First-principles data

Crystal & Symmetry & Case & Theory & Result & measured \\
\hline
chalcopyrite AlCuSe$_{2}$ & - & - & r²SCAN+rVV10 & volume 21.4 Å³/atom & volume = 21.54 Å³/atom (diffraction) \\
B2 LaTl(221) surface & - & - & r²SCAN+rVV10 & work function 3.25 eV & - \\
monoclinic CuHg$_{6}$Zn$_{8}$CmSe$_{8}$S$_{8}$ & Cm & - & r²SCAN+rVV10 & bulk modulus 64 GPa & - \\
monoclinic BaO$_{5}$Si$_{2}$ & P2$_{1}$/c & - & DFT-r2SCAN & net moment 0.00 μB/atom & - \\
orthorhombic Cu$_{2}$NiReTe$_{4}$ (copper nickel rhenium telluride) & Fmm2 & - & r²SCAN+rVV10 & net moment 0.12 μB/atom & - \\
CuBe5O6 & P42/mmc & - & r²SCAN+U & bulk modulus 215 GPa & - \\
rhombohedral Cu$_{3}$Pd$_{12}$SnS$_{7}$ (copper palladium tin sulfide) & R3m & - & r²SCANh & energy of formation -0.35 eV/atom & - \\
Sr3Al3Ge2SbO14 & P321 & (10-10) surface & DFT-r2SCAN & surface energy 1.12 J/m2 & - \\
monoclinic Cd$_{8}$Cu$_{16}$FMoSe$_{7}$Sn$_{7}$Te$_{24}$ & Cm & - & r²SCAN+rVV10 & density 5.95 g/cm³; energy above competing phases 84 meV/atom; cohesive energy 3.20 eV/atom & - \\
orthorhombic Ga$_{3}$Ge$_{2}$InS$_{2}$ & P222$_{1}$ & - & DFT-r2SCAN & energy of formation -0.35 eV/atom & - \\
hexagonal CRe$_{2}$Si$_{3}$Zr$_{3}$(11-20) surface & P6$_{3}$/mcm & - & DFT-r2SCAN & work function 4.32 eV & - \\
trigonal N$_{2}$OZr$_{2}$ & P-3m1 & - & DFT-r2SCAN & binding energy of a hydrogen-like donor 7.5 meV; orbital radius of a hydrogen-like donor 28.2 Å; static permittivity that screens a point charge 34.5 & - \\
tetragonal K$_{4}$SSe & P4/mmm & - & DD-RSH-CAM & theoretical band gap by DD-RSH-CAM 4.54 eV & - \\
hexagonal RbHf$_{4}$N$_{5}$ (rubidium hafnium nitride) & P6$_{3}$/mmc & - & DFT-r2SCAN & theoretical band gap 0.00 eV & - \\
cubic F$_{6}$FeKNaRb & F-43m & - & r²SCAN+U & bulk modulus 49 GPa & - \\
Cu29Be3Ge4 & P31m & - & DFT-r2SCAN & energy of formation 0.02 eV/atom & - \\
orthorhombic intermetallic CaPtIn$_{2}$ & Cmcm & - & DFT-r2SCAN & volume 22.7 Å³/atom & - \\
monoclinic K$_{2}$HfTe$_{3}$ (potassium hafnium telluride) & C2/m & (010) slab & r²SCAN+rVV10 & surface energy 0.43 J/m2 & - \\
hexagonal C$_{6}$MgNb$_{12}$PbSi$_{4}$ & P-6 & - & DFT-r2SCAN & volume 14.6 Å³/atom & - \\
orthorhombic TiFeGe (titanium iron germanide) & Pnma & - & DFT-r2SCAN & volume 14.3 Å³/atom & - \\
tetragonal intermetallic Hf$_{5}$Au$_{2}$Zn & P4/nmm & - & DFT-r2SCAN & density 14.26 g/cm³; energy above competing phases 35 meV/atom; cohesive energy 5.43 eV/atom; states at Fermi level 0.39 per eV per atom & - \\
monoclinic CuAlF$_{6}$ (copper aluminum fluoride) & C2/m & - & r²SCAN+rVV10 & density 3.90 g/cm³; energy above competing phases 141 meV/atom; cohesive energy 4.31 eV/atom & - \\
Na2Ge2O5 & Ima2 & - & DFT-r2SCAN & volume 10.8 Å³/atom & - \\
trigonal B$_{2}$BeN$_{3}$NdO & P31c & - & DFT-r2SCAN & energy of formation -1.76 eV/atom & - \\